PBEsol run on tetragonal O6 Pb2 Ru1 Ti1 (I4/m) finished: volume = 12.1 Å³ per atom
GFN1-xTB (tight binding) run on cubic ordered Sn0.125Si0.375Ge0.5 (P-43m) finished: Vickers hardness (empirical estimate) = 4.811 GPa, longitudinal speed of sound in a polycrystal = 5.250 km/s, transverse speed of sound in a polycrystal = 2.736 km/s, elastic Debye temperature = 315.7 K
PBEsol run on rhombohedral C1 Hf5 N4 (R-3m), (0001) biaxial strain, ε = +1.5% finished: volume = 11.7 Å³ per atom
PBE run on WMo7N8 (P2/m), +2% uniaxial strain along [100] finished: calculated band gap = 0.00 eV
GFN1-xTB (tight binding) run on rock-salt titanium mononitride, uniaxial strain ε = +0.75% along [111] finished: energy relative to the unstrained cell = 0.571 meV/atom, uniaxial stress, positive in tension = 2.009 GPa
PBE run on Cr3Fe3Ge2 (P-6m2) finished: volume = 12.1 Å³ per atom
BLYP run on P1 Pb1 Se3, freestanding sheet finished: ionization energy = 5.58 eV
revTPSS run on Sn2GeSiO8 (Imm2) finished: calculated smallest direct gap = 1.667 eV
vdW-DF-cx run on zinc-blende GaAs (F-43m) finished: volume = 22.9 Å³ per atom; vs experiment: volume 22.59 Å³/atom (diffraction)
PBE run on tetragonal Fe3 Pd3 Pt2 (P-4m2) finished: density of states within about 0.2 eV of the Fermi level = 0.886 states/eV per atom, spin polarisation near the Fermi level = -57.41 %, largest spin moment on one atom = 3.076 μB
PBE run on Ba3Zr2S7 (I4/mmm), -0.8% biaxial strain in the (001) plane finished: volume = 26.8 Å³ per atom; vs experiment: unstrained Ba3Zr2S7 (I4/mmm): volume 26.55 Å³/atom (295 K, diffraction)
PBEsol run on rhombohedral Bi1 Fe1 La2 O6 (R-3) finished: largest spin moment on one atom = 3.859 μB
HSE06@PBE run on InGa2AlO6 (Cm), +0.5% biaxial strain in the (001) plane finished: calculated band gap = 4.03 eV
HSEsol run on double perovskite Ba2CdOsO6 finished: magnetic moment = 0.20 μB per atom
AM05 run on orthorhombic Al1 N3 Sc1 Y1 (Imm2) (remark: doubtful) finished: electron effective mass = 0.28 electron masses
MACE-MPA-0 (machine-learned potential) run on orthorhombic Al1 B1 Mn2 (Pmn2_1) finished: volume = 10.9 Å³ per atom
r2SCAN run on CdZnSn4O10 (Amm2), +1% biaxial strain in the (010) plane finished: energy relative to the unstrained cell = 1.906 meV/atom, mean in-plane stress, positive in tension = 2.432 GPa
rev-vdW-DF2 run on tetragonal Cu1 O2 Sn1 (P4mm), (001) biaxial strain, ε = -1% finished: volume = 16.0 Å³ per atom
WC run on LaH2F (P6/mmm), +0.8% uniaxial strain along [11-20] finished: energy relative to the unstrained cell = 0.267 meV/atom, uniaxial stress, positive in tension = 0.796 GPa
MACE-MPA-0 (machine-learned potential) run on hexagonal Al1 C3 W4 (P6_3/mmc) finished: formation energy = 0.05 eV per atom
LDA run on monoclinic Al2 Ga1 N4 Y1 (C2/m), uniaxial strain ε = -1% along [100] finished: hole mass (harmonic mean over directions) = 0.456 m_e, energy relative to the unstrained cell = 1.335 meV/atom, uniaxial stress, positive in tension = -4.289 GPa
PBE run on NaCl-type cadmium telluride finished: formation energy = -0.28 eV per atom; vs experiment: CdTe (F-43m): formation enthalpy -92.5 kJ/mol (single crystal, 298 K)
PBEsol run on monoclinic Al3 Cu3 Ni1 (Cm) finished: density of states within about 0.2 eV of the Fermi level = 0.239 states/eV per atom
PBE run on orthorhombic Ba3 O9 Sn2 Zr1 (Cmmm), under biaxial strain of -2.25% in the (001) plane, other dimensions fixed finished: calculated band gap = 2.38 eV